Computed values

| Formula | Symmetry | Method | Bulk modulus B0 [GPa] | expt. |
|---|---|---|---|---|
| ScBa2Se4 | I4/mmm | SevenNet-l3i5 (machine-learned potential) | 38 | - |
| magnesium orthogermanate | C2/m | DFT-PBEsol | 148 | Mg2GeO4 (Pnma): bulk modulus 124.6 GPa (powder, synchrotron XRD in a diamond-anvil cell) |
| Ga2NiFe4 | R-3m | PET-OMat-S (machine-learned potential) | 147 | - |
| SrY2S4 | P2/m | DFT-PBEsol | 51 | - |
| AlB2-type tantalum diboride | P6/mmm | PET-OMat-S (machine-learned potential) | 292 | bulk modulus 336.3 GPa (AlB2-type hexagonal, powder, equation of state from high-pressure X-ray diffraction) |
| Au5Zn4Pb | P4/mmm | DFT-PBEsol | 114 | - |
| AlGaPd2Sr | I-4m2 | DFT-r2SCAN | 79 | - |
| HfCa6S8 | Fm-3m | MACE-MPA-0 (machine-learned potential) | 51 | - |